DFT results

At the DFT-PBEsol level, TiAg2Pt (space group P4/mmm) shows a volume of 16.1 Å³/atom.

At the DFT-PBEsol level, UPtCu$_{4}$ (space group F-43m, cubic) shows a formation energy of -0.13 eV/atom.

At the SevenNet-l3i5+D3(BJ) (machine-learned potential) level, Rb3NbO4 (space group I-42m) (+3% biaxial strain in the (100) plane) shows an energy relative to the unstrained cell of 4.277 meV/atom and a mean in-plane stress, positive in tension of 0.944 GPa.

According to DFT-HSE06, Rh$_{4}$NiCu$_{5}$ (space group P3m1, trigonal) (+0.5% biaxial strain parallel to (0001)) has a magnetic moment of 0.21 μB/atom.

According to BLYP, NiCu$_{2}$In$_{3}$ (space group P3m1, trigonal) has a density of states within about 0.2 eV of the Fermi level of 0.367 states/eV per atom.

According to DFT-r2SCAN, CoRuNi$_{2}$Cu$_{8}$ (space group I4/mmm, tetragonal) has a density of states within about 0.4 eV of the Fermi level of 0.696 states/eV per atom, a spin polarisation near the Fermi level of -11.54 %, a shear modulus (Hill average) of 58.30 GPa, a Young's modulus (Hill average) of 158.2 GPa, an elastic constant C11 of 211.0 GPa and an elastic constant C12 of 176.7 GPa.

At the HSEsol level, CrAs$_{2}$Se$_{6}$ (space group R3, rhombohedral) (+2.4% biaxial strain parallel to (0001), zero out-of-plane strain) shows a calculated band gap of 0.00 eV.

At the DFT (LDA) level, CaCo$_{2}$Si$_{2}$ (space group I4/mmm, tetragonal) (remark: doubtful: it includes the strain energy of another functional's geometry) shows a formation energy of -0.72 eV/atom.

According to SOGGA11, TiTa$_{2}$W$_{8}$ (space group C2/m, monoclinic) has a calculated band gap of 0.00 eV.

According to DFT-PBEsol, Au$_{2}$WSe (space group R-3m, rhombohedral) has a density of 13.99 g/cm³, a mean distance to the nearest neighbour of 2.658 Å, a lattice constant a of 3.775 Å and a mean distance from the W site to its 6 nearest neighbours of 2.624 Å.

At the DFT-HSE06 level, Ti4RuAu (space group P4/mmm) shows a calculated band gap of 0.00 eV.

At the MACE-MPA-0 (machine-learned potential) level, InBiS$_{2}$ (space group R-3m, rhombohedral) (+2.4% biaxial strain parallel to (0001), zero out-of-plane strain) shows an energy relative to the unstrained cell of 13.72 meV/atom and a mean in-plane stress, positive in tension of 3.325 GPa.

At the DFT-HSE06 level, TiReSTe$_{3}$ (space group P3m1, trigonal) (remark: doubtful: it includes the strain energy of another functional's geometry) shows a formation energy of -0.33 eV/atom.

At the DFT-PBEsol level, V$_{2}$Co$_{3}$Ni$_{3}$ (space group Pmmm, orthorhombic) shows a magnetic moment of 0.08 μB/atom.

According to PET-OMAD-S (machine-learned potential), InBi$_{2}$ (space group P6/mmm, hexagonal) (-0.8% [1-100] uniaxial strain) has an energy relative to the unstrained cell of 0.079 meV/atom and a uniaxial stress, positive in tension of -0.115 GPa.

According to OFR2, Hf$_{2}$S$_{2}$SeTe (space group Cm, monoclinic) (pressurized to 4 GPa) has a density of states within about 0.2 eV of the Fermi level of 0.074 states/eV per atom.

According to SevenNet-0 (machine-learned potential), CsKPdSi$_{2}$ (space group P-6m2, hexagonal) has a formation energy of 0.09 eV/atom.

According to DFT-r2SCAN, In (space group Im-3m) has a volume of 26.6 Å³/atom. In experiments on In (I4/mmm), the volume is 26.02 Å³/atom (diffraction).

At the DFT-r2SCAN level, RuFeIr4 (space group Pmmm) shows a magnetic moment of 0.43 μB/atom.

At the DFT-PBEsol level, EuSrTi$_{2}$O$_{6}$ (space group I-42m, tetragonal) (-0.75% biaxial strain parallel to (001)) shows a lattice constant a of 5.415 Å, a lattice constant c of 7.885 Å, a density of 6.195 g/cm³, a mean distance to the nearest neighbour of 2.066 Å, a shortest distance from Eu to its first shell of neighbours of 2.492 Å and a longest distance from Eu to its first shell of neighbours of 3.020 Å.

According to DFT-PBEsol, Co2NiPd (space group P4/nmm) has a volume of 11.5 Å³/atom.

At the DFT-r2SCAN level, Ga$_{5}$Al$_{2}$N$_{7}$ (space group Imm2, orthorhombic) (Imm2 configuration, 48% heteroatomic pairs) shows a formation energy of -0.96 eV/atom.

At the PBEsol+DMFT level, V2Pt3S3Se7 (space group P3m1) shows a calculated band gap of 0.00 eV.

According to DFT (LDA), Ir$_{3}$CuN (space group Pm-3m, cubic) has a calculated band gap of 0.00 eV.

According to DFT-HSE06, Cu2MnTiS4 (space group Fmm2) has a volume of 19.8 Å³/atom.

At the DFT-r2SCAN level, Sc$_{4}$Ru$_{3}$Pd (space group P4/mmm, tetragonal) shows a lattice constant a of 4.550 Å, a lattice constant c of 6.438 Å, a density of 7.343 g/cm³ and a mean distance to the nearest neighbour of 2.773 Å.

According to SevenNet-l3i5 (machine-learned potential), SrAuO2 (space group P4/mmm) has a formation energy of -1.41 eV/atom.

At the DFT-r2SCAN level, Ag2CdGeO3Se (space group Cm) (remark: doubtful: the gap is so narrow that the bands may be crossed or inverted) shows a calculated band gap of 0.06 eV.

At the SevenNet-0 (machine-learned potential) level, RuIrNi$_{4}$Al$_{2}$C (space group P4/mmm, tetragonal) shows a volume of 11.8 Å³/atom.

According to DFT-PBEsol, MnNi$_{5}$P (space group P4/mmm, tetragonal) has a lattice constant a of 3.553 Å, a lattice constant c of 6.175 Å, a density of 8.081 g/cm³ and a mean distance to the nearest neighbour of 2.295 Å.

According to SevenNet-l3i5 (machine-learned potential), Cs₃KRb₂Te₆ (space group Imm2) (remark: doubtful: it relaxed to a cell whose proportions differ from the given one's by over 8%) has a shear modulus (Hill average) of 2.83 GPa, a Young's modulus (Hill average) of 7.47 GPa, a Poisson's ratio (Hill average) of 0.319, a longitudinal speed of sound in a polycrystal of 1.750 km/s, a transverse speed of sound in a polycrystal of 0.903 km/s and an elastic Debye temperature of 79.26 K.

According to optB88-vdW, SrTi2HfO6 (space group P4/mmm) (at 2 GPa) has a density of states within about 0.2 eV of the Fermi level of 0.478 states/eV per atom.